First-principles data

| compound | space group | case | functional | result | measured |
|---|---|---|---|---|---|
| trigonal Rb2CuNiCl6 | P-3m1 | under biaxial strain of +2% in the (0001) plane, other dimensions fixed | DFT-HSE06 | maximum atom-resolved spin moment 1.650 Bohr magnetons | - |
| cubic C4H12Br4FeAs | F-43m | under 3 GPa pressure | PBEsol+SOC | maximum atom-resolved spin moment 3.619 Bohr magnetons; highest atom-resolved orbital moment m_L in absolute value 0.066 Bohr magnetons | - |
| rhombohedral NaHoO2 | R-3m | - | TASK | maximum atom-resolved spin moment 3.863 Bohr magnetons | - |
| hexagonal V3FeCP2 | P-62m | - | DFT-PBE | maximum atom-resolved spin moment 0.000 Bohr magnetons | - |
| tetragonal UNCl (uranium nitride chloride) | P4/nmm | uniaxial ε_[001] = +3%, ε_⊥ = 0 | DFT-r2SCAN | maximum atom-resolved spin moment 1.981 Bohr magnetons | - |
| monoclinic NdS2 (neodymium disulfide) | P21/c | - | DFT-HSE06 | maximum atom-resolved spin moment 2.843 Bohr magnetons | - |
| trigonal NaCrS2 (sodium chromium disulfide) | P-3m1 | in the NaCrSe2 lattice | HISS | maximum atom-resolved spin moment 3.099 Bohr magnetons | unstrained NaCrS2 (O3-type layered, rhombohedral, R-3m): ordered moment 3 μB (for Cr, quoted experimental value) |
| Li2MnGeSe4 | I-42m | spins parallel | DFT-PBEsol | maximum atom-resolved spin moment 4.057 Bohr magnetons | - |